Calculated properties

According to rev-vdW-DF2, hcp Sc (P63/mmc) has a single-crystal elastic constant C33 of 105 GPa, a single-crystal elastic constant C44 of 31.5 GPa and a single-crystal elastic constant C66 of 33.1 GPa. When it is measured, the C33 is 107 GPa (hcp, 300 K), the C44 is 27.5 GPa (single crystal, 300 K) and the C66 is 29.8 GPa (hcp, 300 K).
According to optB88-vdW, MnB₄ (P2₁/c) has a single-crystal elastic constant C33 of 515 GPa, a single-crystal elastic constant C44 of 226 GPa and a single-crystal elastic constant C66 of 218 GPa.
According to revTPSS, B4 ZnO has a single-crystal elastic constant C33 of 194 GPa, a single-crystal elastic constant C44 of 30.8 GPa and a single-crystal elastic constant C66 of 33.0 GPa. In the lab, it shows a C33 of 221 GPa (hexagonal, single crystal, 293 K, ultrasonic), a C44 of 42.3 GPa (single crystal) and a C66 of 40 GPa (single crystal, Brillouin scattering).
According to PBE0, NaCl-type TbN has a single-crystal elastic constant C33 of 345 GPa, a single-crystal elastic constant C44 of 130 GPa and a single-crystal elastic constant C66 of 130 GPa.
At the vdW-DF-cx level, α-Bi₂Se₃ shows a single-crystal elastic constant C33 of 42.5 GPa, a single-crystal elastic constant C44 of 27.1 GPa and a single-crystal elastic constant C66 of 30.8 GPa.
At the PBE+D3 level, cubic ZrBaO₃ (Pm3̄m) shows a single-crystal elastic constant C33 of 308 GPa, a single-crystal elastic constant C44 of 85.1 GPa and a single-crystal elastic constant C66 of 85.1 GPa.
According to vdW-DF2, hcp Re (P63/mmc) has a single-crystal elastic constant C33 of 566 GPa, a single-crystal elastic constant C44 of 130 GPa and a single-crystal elastic constant C66 of 146 GPa. In the lab, Re (P63/mmc) shows a C33 of 717 GPa (hexagonal, single crystal, 293 K, ultrasonic), a C44 of 168.5 GPa (hexagonal, single crystal, 293 K, ultrasonic) and a C66 of 171.4 GPa (hexagonal, single crystal, 298 K).
According to revTPSS, CaO₂H₂ (P3̄m1) has a single-crystal elastic constant C33 of 30.7 GPa, a single-crystal elastic constant C44 of 9.1 GPa and a single-crystal elastic constant C66 of 34.2 GPa. Experimentally, CaO2H2 (P-3m1) has a C33 of 35.4 GPa (single crystal, Brillouin scattering), a C44 of 12 GPa (portlandite, single crystal, Brillouin spectroscopy) and a C66 of 35 GPa (single crystal, Brillouin scattering).
At the MS2 level, cubic RbBH₄ (F4̄3m) shows a single-crystal elastic constant C33 of 32.0 GPa, a single-crystal elastic constant C44 of 6.0 GPa and a single-crystal elastic constant C66 of 6.0 GPa.
According to HSE06, Be₂C (Fm3̄m) has a single-crystal elastic constant C33 of 613 GPa, a single-crystal elastic constant C44 of 219 GPa and a single-crystal elastic constant C66 of 219 GPa.
According to HSE06+D3, cubic BaTiO3 (Pm-3m) has a single-crystal elastic constant C33 of 350 GPa, a single-crystal elastic constant C44 of 144 GPa and a single-crystal elastic constant C66 of 144 GPa. Measurements on BaTiO3 (Pm-3m) find a C44 of 119 GPa (cubic).
According to vdW-DF-cx, HgCs₂Cl₄ (Pnma) has a single-crystal elastic constant C33 of 13.0 GPa, a single-crystal elastic constant C44 of 2.0 GPa and a single-crystal elastic constant C66 of 2.7 GPa.